When LaFe3(BO3)4 in R32 (at 300 K) is calculated with r2SCAN+U, the upper cut-off frequency enclosing 50% of the integrated spectral thermal conductivity κ(ω) is 82 cm^-1 and the upper cut-off frequency enclosing 90% of the integrated spectral thermal conductivity κ(ω) is 214 cm^-1.

When AgBi5Se8 in F-43m is calculated with r2SCAN+rVV10, the root-mean-square displacement of Ag along one axis at 298 K is 0.173 angstrom, the root-mean-square displacement of Bi along one axis at 298 K is 0.156 angstrom and the root-mean-square displacement of Se along one axis at 298 K is 0.159 angstrom.

We ran HSE06+SOC on AgAuSe3Te in P21/m and found that its intrinsic charge-carrier density (ni, 300 K) is 3.2e+16 cm^-3, its intrinsic charge-carrier density (ni, 600 K) is 1.5e+18 cm^-3 and its intrinsic charge-carrier density (ni, 900 K) is 8e+18 cm^-3.

When AlN3SiSr in P21 is calculated with DFT (r2SCAN), the average phonon frequency of the Sr atoms is 141 cm^-1, the average phonon frequency of the Al atoms is 445 cm^-1, the average phonon frequency of the Si atoms is 524 cm^-1 and the average phonon frequency of the N atoms is 578 cm^-1.

When CoNdSi2 in Cmcm is calculated with DFT (r2SCAN), the resistivity ρ at 300 K is 34.0 μΩ·cm.

We ran DFT (r2SCAN) on LaO6PdSb in P312 (evaluated at temperature T = 300 K) and found that its phononic part of the thermal conductivity is 9.0 W m⁻¹ K⁻¹, its phonon thermal conductivity of the isotopically pure crystal is 9.0 W m⁻¹ K⁻¹, its phonon thermal conductivity for a grain size of 100 nm is 6.1 W m⁻¹ K⁻¹, its lattice component of thermal diffusivity is 4.0 mm²/s, its isochoric heat capacity per unit volume is 2.26 MJ/(m³ K) and its heat-capacity-weighted anharmonic linewidth (% of frequency) is 0.84.

When Ba2Ge2O7Zn in P-421m (evaluated at temperature T = 300 K) is calculated with DFT (r2SCAN), the upper cut-off frequency enclosing 50% of the integrated spectral thermal conductivity κ(ω) is 38 cm^-1 and the upper cut-off frequency enclosing 90% of the integrated spectral thermal conductivity κ(ω) is 190 cm^-1.

When HfP2S6 in Fdd2 is calculated with r2SCAN+rVV10, the average volume per atom is 26.1 Å³/atom.

We ran DFT (r2SCAN) on Sc4AsTe3 in Cmmm and found that its averaged Sc self-IFC is 85 N/m, its averaged As self-IFC is 152 N/m and its averaged Te self-IFC is 105 N/m.

We ran DFT (r2SCAN) on LaCuO3 in Pbcm and found that its √⟨u_a²⟩ of La at 298 K is 0.068 angstrom, its La rms displacement from equilibrium along b, ⟨u_b²⟩^(1/2), at 298 K is 0.070 angstrom, its √⟨u_c²⟩ of La at 298 K is 0.065 angstrom, its √⟨u_a²⟩ of Cu at 298 K is 0.078 angstrom, its Cu rms displacement from equilibrium along b, ⟨u_b²⟩^(1/2), at 298 K is 0.065 angstrom and its √⟨u_c²⟩ of Cu at 298 K is 0.059 angstrom.

We ran r2SCAN+rVV10 on Ga2Mg2S5 in P-3m1 and found that its average phonon frequency of the Mg atoms is 243 cm^-1, its average phonon frequency of the Ga atoms is 181 cm^-1 and its average phonon frequency of the S atoms is 253 cm^-1.

When ordered Ga0.5Al0.5N in P3m1 is calculated with DFT (r2SCAN), the temperature coefficient of the band gap at 300 K is -0.46 meV/K, the energy gap shift due to zero-point motion is -329 meV, the Eg(300 K) − Eg(static lattice) is -401 meV, the Eg(300 K) − Eg(0 K) is -72 meV and the average electronic permittivity εel is 4.80. Measurements on Ga0.5Al0.5N (alloy, P63mc) find an electronic permittivity of 4.4 (film, in the basal plane, infrared ellipsometry).